When CIn in C2/m is calculated with r2SCAN, the net magnetic moment μ is 0.00 μB per atom.
We ran r2SCAN+rVV10 on the (20-1) surface of BaSr3Ag4Bi4 in C2/m and found that its surface formation energy is 0.68 J/m2.
We ran r2SCAN+rVV10 on As2Cu2Zn in P1 and found that its mean atomic volume is 18.2 Å³ per atom.
When Cr3Se8Ta in P63/mmc is calculated with r2SCAN, the theoretical density is 6.03 g cm⁻³, the energy above the convex hull of competing phases is 116 meV/atom and the E_coh per atom is 3.88 eV per atom.
We ran r2SCAN+U on AlF12Fe3 in C2 (remark: not an altermagnet) and found that its current spin polarization along the optimal direction is 0.00 %, its maximum altermagnetic splitting ΔE_max is 0.00 eV and its mean altermagnetic spin-splitting energy ⟨ΔE⟩ is 0.000 eV.
We ran r2SCAN on K2ReCl2F4 in P-1 and found that its formation enthalpy is -2.36 eV per atom.
When K3BaCl5 in Pmm2 is calculated with r2SCAN, the theoretical density is 2.55 g cm⁻³ and the E_coh per atom is 3.67 eV per atom.
When MnFe5 in P63mc is calculated with r2SCAN, the modulus of rigidity is 52 GPa and the Young's modulus (Y) is 131 GPa.
When As3Co2Nb in C2/m is calculated with r2SCAN+rVV10, the theoretical density is 8.05 g cm⁻³, the energy above the convex hull of competing phases is 133 meV/atom, the E_coh per atom is 4.61 eV per atom and the Fermi-level density of states is 0.41 per eV per atom.
We ran r2SCAN+rVV10 on Ni3P4W in P-1 and found that its computed band-gap energy is 0.00 eV.
When dicalcium cuprate (Ca2CuO3) in Immm is calculated with r2SCAN+U, the computed band-gap energy is 1.78 eV. Experimentally, it has a band gap of 1.7 eV (electron spectroscopy).
We ran HSE06 on bismuth tungstate (Bi2WO6) in Aea2 and found that its formation enthalpy is -1.65 eV per atom. Experiment gives Bi2WO6 (Pca21) a formation enthalpy of -1441 kJ/mol, or -1.659 eV/atom (oxide-melt solution calorimetry).
When Zr5Al2C3 in R-3m is calculated with r2SCAN, the mean atomic volume is 16.6 Å³ per atom.
When IrRhRuV in Pmmm is calculated with r2SCAN, the formation enthalpy is -0.38 eV per atom.
When InTe in P63/mmc is calculated with r2SCAN+rVV10, the theoretical density is 5.60 g cm⁻³ and the E_coh per atom is 3.01 eV per atom. Measurements on InTe (tetragonal, I4/mcm) find a density of 6.29 g/cm³.
When CuSnV2 in P42/mmc is calculated with r2SCAN, the mean atomic volume is 15.5 Å³ per atom.
When Sr11Ru10O33 in P-1 is calculated with r2SCAN, the net magnetic moment μ is 0.00 μB per atom.
We ran r2SCAN+rVV10 on rhombohedral bismuth ferrite in R3c and found that its bulk modulus B_0 is 122 GPa. In the lab, it shows a bulk modulus of 100 GPa (powder, synchrotron XRD in a diamond anvil cell at room temperature).
We ran r2SCAN on FeLiTe2 in P-3m1 and found that its modulus of rigidity is 20 GPa and its Young's modulus (Y) is 52 GPa.
When F13Ge2Sc2Te in P-1 is calculated with HSE06, the computed min. direct gap is 2.29 eV and the computed electronic band gap E_g with SOC included is 2.25 eV.
When Fe2Ga2Ge3 in C222 is calculated with r2SCAN, the mean atomic volume is 17.9 Å³ per atom.
When a (011)-oriented surface of BiCr2O5 in P21/c is calculated with r2SCAN (remark: may be polar), the surface formation energy is 1.14 J/m2.
We ran HSE06 on Bi4Fe2O9 in R3 and found that its computed band-gap energy is 3.03 eV.
When Al2CrMnTi4 in P-4m2 (double counting: fixed, bands: pbesol, kelvin: 600) is calculated with PBEsol+DMFT at 600 K with a fixed double counting, the magnetic-ion contribution to the states at the poorer edge of the DMFT gap (0 if there is no gap or a wide band sets it) is 0.00 %.
When Ba2S5Y2 in P21/m is calculated with r2SCAN, the formation enthalpy is -2.42 eV per atom.
We ran r2SCAN on Al3MnN4 in Cm and found that its formation enthalpy is -1.26 eV per atom.
When CoN5Ti2Y2 in P-1 is calculated with r2SCAN, the formation enthalpy is -1.56 eV per atom.
When Ca3GeS5 in Pnma is calculated with r2SCAN, the formation enthalpy is -1.68 eV per atom.
We ran PBEsol on B2NiOs4Sc2W in P4/mbm and found that its net magnetic moment μ is 0.00 μB per atom.
When RhY in Cmcm is calculated with r2SCAN, the theoretical density is 7.57 g cm⁻³, the E_coh per atom is 5.59 eV per atom and the Fermi-level density of states is 0.18 per eV per atom.
When GaPtSi in R-3m is calculated with r2SCAN, the theoretical density is 9.78 g cm⁻³, the E_coh per atom is 4.97 eV per atom and the Fermi-level density of states is 0.34 per eV per atom.
When B4GdHf in P6/mmm is calculated with r2SCAN, the net magnetic moment μ is 0.00 μB per atom.